Compound & Space group & System & Method & Remark & Result & expt. \\
\hline
hexagonal Sc5C3N & P63mc, No. 186 & - & HISS & - & calculated minimum vertical band gap 0.837 eV & - \\
tetragonal HfTa2Ru3 & P4/mmm, No. 123 & - & DFT-LDA & - & electronic density of states near the Fermi level (within about 0.2 eV) 1.121 states/eV per atom & - \\
trigonal TiMo3S2Se6 & P3m1, No. 156 & - & r²SCAN+D3(BJ) & - & V/N 20.1 Å^3/atom & - \\
tetragonal titanium diselenide & P42/mnm, No. 136 & - & GGA-PBEsol & without LO-TO splitting & highest-frequency Γ mode without LO–TO splitting 322 cm⁻¹ & - \\
rhombohedral BaCu4P2 & R-3m, No. 166 & - & r²SCAN & - & cell parameter a 4.059 Å; c lattice constant 24.44 Å; mass density 6.478 g/cm^3; avg. NN distance rNN 2.475 Å & - \\
hexagonal ScTiN & P-6m2, No. 187 & - & PET-OMat-S (machine-learned potential) & - & elastic tensor component C44 31.34 GPa; polycrystalline Poisson's ratio ν (Hill average) 0.274; longitudinal wave velocity of the polycrystalline aggregate 6.877 km s⁻¹; transverse sound velocity vt of the polycrystalline aggregate 3.838 km s⁻¹; elastic-constant Debye temperature TD 526.5 K & - \\
monoclinic MoTlOCl4 & C2, No. 5 & - & r²SCANh & - & maximum atom-resolved spin moment 0.483 Bohr magnetons & - \\
cubic Nb3WO8 & Pm-3m, No. 221 & +2.4% uniaxial strain along [111] & HSE & - & V/N 10.0 Å^3/atom & - \\
Mg3ZnSe4 & R-3m & - & HSE & - & calculated electronic band gap 1.74 eV & - \\
trigonal ZrNbCSn & P-3m1, No. 164 & - & GGA-PBEsol & without LO-TO splitting & highest-frequency Γ mode without LO–TO splitting 625 cm⁻¹ & - \\
tetragonal AgPbSeF & P4/nmm, No. 129 & -1% biaxial strain in the (001) plane & HSE & - & calculated electronic band gap 2.01 eV & - \\
tetragonal NbRu3Si2 & P4/mmm, No. 123 & - & r²SCAN & - & bulk resistivity × MFP, c direction 32.22 10⁻¹⁶ Ω m² & - \\
Heusler Co2MnGa & Fm-3m & +1.5% uniaxial strain along [111] & WC & - & electronic density of states near the Fermi level (within about 0.2 eV) 0.592 states/eV per atom; Fermi velocity averaged over the Fermi surface 1.885 10⁵ m/s; spin polarisation of the electronic states near the Fermi level 71.67 %; maximum atom-resolved spin moment 2.652 Bohr magnetons & unstrained Co2MnGa (L21, Fm-3m): ordered moment = 3 μB (for Mn) \\
monoclinic InAl4AsPSb3 & Cm, No. 8 & - & GGA-PBEsol & - & longitudinal wave velocity of the polycrystalline aggregate 4.820 km s⁻¹; transverse sound velocity vt of the polycrystalline aggregate 2.673 km s⁻¹; elastic-constant Debye temperature TD 296.6 K & - \\
orthorhombic MgTaCu2 & Pmmm, No. 47 & - & MS-B86bl & - & V/N 14.9 Å^3/atom & - \\
tetragonal CaGeC & P4/nmm, No. 129 & - & GGA-PBEsol & - & (ρλ)_ab 25.90 10⁻¹⁶ Ω m²; bulk resistivity × MFP, c direction 28.39 10⁻¹⁶ Ω m²; polycrystalline Poisson's ratio ν (Hill average) 0.220; longitudinal wave velocity of the polycrystalline aggregate 5.475 km s⁻¹; transverse sound velocity vt of the polycrystalline aggregate 3.280 km s⁻¹; elastic-constant Debye temperature TD 418.4 K & - \\
tetragonal ZrRuPdGa & I-4m2, No. 119 & - & PET-OMat-S (machine-learned potential) & - & elastic tensor component C44 70.86 GPa; polycrystalline Poisson's ratio ν (Hill average) 0.351; longitudinal wave velocity of the polycrystalline aggregate 5.045 km s⁻¹; transverse sound velocity vt of the polycrystalline aggregate 2.420 km s⁻¹; elastic-constant Debye temperature TD 320.6 K & - \\
magnesiocoulsonite (MgV2O4) & - & +2% biaxial strain in the (001) plane & r²SCAN & not the ground state & V/N 10.5 Å^3/atom & unstrained MgV2O4 (Fd-3m): volume = 10.66 Å³/atom (diffraction) \\
tetragonal Ta3W2Co & P4/mmm, No. 123 & on the lattice of Ta3W2Mo & GGA-PBEsol & - & calculated electronic band gap 0.00 eV & - \\
trigonal In5AlP4As2 & P3m1, No. 156 & - & GGA-PBEsol & - & V/N 25.4 Å^3/atom & - \\
tetragonal ordered MgS0.8Te0.2 & I-4, No. 82 & - & GGA-PBEsol & - & me* 0.23 m_e & - \\
zinc-blende boron phosphide & - & -3% biaxial strain in the (110) plane & r²SCAN & - & lowest zone-center optical phonon frequency (negative if imaginary) 840.8 cm⁻¹; direction-averaged lattice contribution to the thermal conductivity at 300 K 612.6 W m-1 K-1; mean κ_lat of the monoisotopic crystal at T = 300 K 700.2 W m-1 K-1 & unstrained BP (F-43m): thermal conductivity = 490 W/(m K) (295 K, time-domain thermoreflectance) \\
monoclinic LaHgHfAs3 & P21/m, No. 11 & - & TM & - & electronic density of states near the Fermi level (within about 0.4 eV) 0.259 states/eV per atom & - \\
CrB-type scandium monosilicide & - & at 7.5 GPa & HSE & - & lowest zone-center optical phonon frequency (negative if imaginary) 206.3 cm⁻¹ & - \\